Computed values

When Sm2O2Te (I4/mmm, No. 139) (start: r²SCAN) is calculated with G0W0 from r2SCAN (remark: 4f levels left out), the minimum direct G0W0 band gap (r2SCAN starting point) is 3.67 eV and the difference between the direct and fundamental band gaps (G0W0 from r2SCAN) is 0.90 eV. When Sc3Ba4O10 (I4/mmm, No. 139) is calculated with DFT (r2SCAN), the computed electronic band gap is 0.0 eV. We ran DFT (r2SCAN) on a (112) slab of Th2Ge (I4/mcm, No. 140) and found that its surface energy σ is 1.3 J/m2. We ran r2SCAN+rVV10 on WTi2Pb27O33 (P1, No. 1) (remark: the magnetic order is undecided) and found that its net magnetic moment μ is 0.0 μB per atom. We ran DFT (r2SCAN) on dilute-limit Pt incorporation in PtTa11Si24 (C2, No. 5) (remark: with the Pt on Si) and found that its impurity solution enthalpy is 0.30 eV, its dopant ΔH_sol at saturation is 1.45 eV, its ΔV per solute atom is 5.9 Å3 and its solute-vacancy binding energy is -0.04 eV. When a (111) slab of Heusler InZrNi2 (NSP calculation) is calculated with DFT (r2SCAN), the surface energy σ is 1.9 J/m2. When a (010) slab of HgAg2GeSe2S2 (Pc, No. 7) is calculated with DFT (r2SCAN), the surface energy σ is 0.1 J/m2. When SnGaCdSb3 (Imm2, No. 44) is calculated with r2SCAN+rVV10, the net magnetic moment μ is 0.0 μB per atom. We ran DFT (r2SCAN) on an oxygen interstitial in gadolinium ruthenate (Fd-3m, No. 227) and found that its Eb of one added O atom is -1.76 eV, its ΔV_rel(O_i) is 4.9 Å3 and its Δμ_tot of the cell upon incorporation of a single O atom is 2 μB. We ran DFT (r2SCAN) on LaNaTe2 (P2_1/m, No. 11) and found that its crystal density is 5.35 g/cm^3 and its energy of cohesion is 3.96 eV/atom. When Zn2GeSiP4 (I-4) is calculated with hybrid DFT (HSE06), the computed Eg^dir is 2.05 eV. When PtFe7Se16 (R-3, No. 148) is calculated with DFT (r2SCAN), the V/N is 16 Å3/atom. When Hg4BiSe2Cl5 (P2_1/c, No. 14) is calculated with r2SCAN+rVV10, the incompressibility is 26 GPa. When YAu4Zn6 (P-6m2) is calculated with DFT (r2SCAN), the net magnetic moment μ is 0.0 μB per atom. When the (013) surface of Ba2GaN (Pnma) is calculated with DFT (r2SCAN), the work function Φ is 2.3 eV. When alpha-cesium molybdate (Pnma, No. 62) is calculated with DFT (r2SCAN), the crystal density is 4.35 g/cm^3, the formation energy with respect to competing phases is -164 meV atom⁻¹ and the energy of cohesion is 4.91 eV/atom. In the lab, Cs2MoO4 (Pnma) shows a density of 4.38 g/cm³ (orthorhombic, 298 K). When a (10-15) slab of Mo2Te3Se (P3m1, No. 156) is calculated with r2SCAN+rVV10 (remark: may be polar), the surface energy σ is 0.9 J/m2. We ran r2SCAN+rVV10 on the (010) surface of BaCaTi2O6 (Amm2) and found that its surface energy σ is 1.3 J/m2. We ran DFT (r2SCAN) on MnCrB3 (Cmcm, No. 63) (NSP calculation) and found that its crystal density is 6.12 g/cm^3, its energy of cohesion is 5.32 eV/atom and its DOS at EF is 0.599 per eV per atom. We ran DFT (r2SCAN) on Pd16N (Im-3m) and found that its V/N is 15 Å3/atom. When a (100) slab of beta-AlGaO3 is calculated with r2SCAN+rVV10, the valence band maximum below the vacuum level is 7.1 eV. When a (001) slab of SnCdCu2TeSe3 (Cm, No. 8) is calculated with DFT (r2SCAN), the surface energy σ is 0.3 J/m2. When bcc tantalum is calculated with r2SCAN+rVV10, the net magnetic moment μ is 0.0 μB per atom. When the (111) surface of TaSb3O7 (C2221) is calculated with DFT (r2SCAN) (remark: perhaps lowered by a distortion), the surface energy σ is 0.0 J/m2. We ran hybrid DFT (HSE06) on lanthanum oxybromide (P4/nmm, No. 129) and found that its computed Eg^dir is 5.49 eV, its computed band gap including spin-orbit coupling is 5.37 eV, its crystal density is 5.50 g/cm^3 and its formation energy with respect to competing phases is -142 meV atom⁻¹. In experiments on it, the band gap is 5.35 eV (powder, diffuse reflectance) and the density is 6.11 g/cm³ (PbFCl type, X-ray density from lattice constants, X-ray diffraction). We ran DFT (r2SCAN) on dilute-limit P incorporation in scandium monocarbide (Pnma, No. 62) and found that its heat of solution of phosphorus on the carbon sublattice is -0.89 eV, its enthalpy of solution of P substituting for C at the solubility limit is 1.75 eV and its volume change per P atom substituting for C is 10.7 Å3. When Pd6Pr3Sb5 (Pmmn, No. 59) is calculated with DFT (r2SCAN), the incompressibility is 95 GPa. We ran HSE06+D3 on CdAg2SiTe4 (I-42m, No. 121) and found that its computed electronic band gap is 1.2 eV. When spinel CuRh2S4 (Fd-3m) is calculated with r2SCAN+rVV10, the ΔHf is -0.6 eV/atom. We ran r2SCAN+U on the (131) surface of Ni3(AsO4)2 (Cmce) and found that its valence band maximum below the vacuum level is 6.9 eV. When ThCu3 (Pmmn) is calculated with DFT (r2SCAN), the crystal density is 10.07 g/cm^3, the formation energy with respect to competing phases is 59 meV atom⁻¹, the energy of cohesion is 4.51 eV/atom and the DOS at EF is 0.79 per eV per atom. We ran DFT (r2SCAN) on a (31-1) slab of Mo2Ti2C3 (C2/m, No. 12) and found that its surface energy σ is 2.0 J/m2.